| compound | space group | system | method | remark | result | experimental value |
|---|---|---|---|---|---|---|
| AgIr7 | Fm-3m, cubic | - | HSE06 | - | Poisson's ratio (Hill average) 0.285; longitudinal speed of sound in a polycrystal 5.209 km/s; transverse speed of sound in a polycrystal 2.855 km/s; elastic Debye temperature 390.4 K | - |
| ordered ZnS0.25Se0.75 | Pmm2, orthorhombic | - | r2SCAN | - | theoretical smallest direct gap 1.984 eV | - |
| Ga2Cu2S5 | P63/mmc, hexagonal | - | mBEEF | - | theoretical band gap 0.0 eV | - |
| ZnCr | P4/nmm, tetragonal | spin spiral, turn angle 90° | LDA | - | largest spin moment on one atom 0.000 μB; energy relative to the parallel start 0.000 meV per Cr atom | - |
| GaAg2Zr | Fm-3m, cubic | - | r2SCAN | - | volume 18 Å³/atom | - |
| Fe4MoV5 | P4/mmm, tetragonal | - | PBEsol | - | lowest optical phonon at the zone centre (negative if imaginary) 65.54 cm⁻¹ | - |
| NaTi2O4 | Fd-3m | - | vdW-DF2 | - | volume 12 Å³/atom | NaTi2O4 (Pnma): volume 10.51 Å³/atom (diffraction) |
| Mo2CdCaO8 | I-4, tetragonal | - | r2SCAN | - | formation energy -2.4 eV/atom | - |
| 1T-HfTe2 | P-3m1 | - | r²SCAN+D3(BJ) | - | volume 31 Å³/atom | - |
| N | P21 | - | HLE16 | - | theoretical band gap 7.6 eV | N2 (Pa-3): optical gap 8.5 eV (film, 6 K, VUV absorption) |
| Ge4SnSTe4 | R-3m | at 1 GPa | r2SCAN | - | theoretical band gap 0.0 eV | - |
| Sn2NiCu5 | R3m, rhombohedral | - | r2SCAN | - | volume 14 Å³/atom | - |
| ordered Mg0.6Zn0.3Hg0.1S0.2Te0.8 | Cm, monoclinic | -1% (100) biaxial strain | PBEsol | - | theoretical smallest direct gap 0.477 eV | - |
| Mn2CaP2 | I4/mmm, tetragonal | - | MACE-MPA-0 (machine-learned potential) | - | volume 15 Å³/atom | - |
| Ga4In4P5As3 | Pmm2 | - | sX-LDA | - | theoretical band gap 0.9 eV | - |
| CoAl2SO8 | Cmmm | +1.6% biaxial strain in the (001) plane, other dimensions held | HSE06 | - | mean distance to the nearest neighbour 1.725 Å; shortest distance from Al to its first shell of neighbours 1.818 Å; longest distance from Al to its first shell of neighbours 2.057 Å | - |
| PdNbSi | Pnma, orthorhombic | - | HSEsol+SOC | - | theoretical band gap 0.0 eV | - |
| Sn6H16O4P2 | P-1, triclinic | -0.75% (100) biaxial strain | HSE06+D3 | - | volume 16 Å³/atom | - |
| TiRuCu | I4mm | - | r²SCAN+rVV10 | - | volume 14 Å³/atom | - |
| TiHf2S4Se2 | Cm, monoclinic | +0.5% (001) biaxial strain | rev-vdW-DF2 | - | energy relative to the unstrained cell 0.439 meV/atom; mean in-plane stress, positive in tension 0.770 GPa | - |
| ordered InAlAs0.5P2.5 | I-4m2, tetragonal | - | rMGGAC | - | density of states within about 0.2 eV of the Fermi level 0.079 states/eV per atom | - |
| C4H10N2O4 | P212121, orthorhombic | -1% (001) biaxial strain | r²SCAN+D3(BJ)-ATM | - | volume 8 Å³/atom | unstrained C4H10N2O4 (P212121): volume 8.11 Å³/atom (diffraction) |
| CoPtFe3Mn3 | P4mm, tetragonal | - | BEEF-vdW | doubtful | density of states within about 0.2 eV of the Fermi level 1.247 states/eV per atom; spin polarisation near the Fermi level -10.53 %; largest spin moment on one atom 2.207 μB | - |
| IrCo3Ag | R3m | - | r2SCAN | - | density of states within about 0.2 eV of the Fermi level 0.821 states/eV per atom; spin polarisation near the Fermi level -65.55 %; largest spin moment on one atom 2.062 μB | - |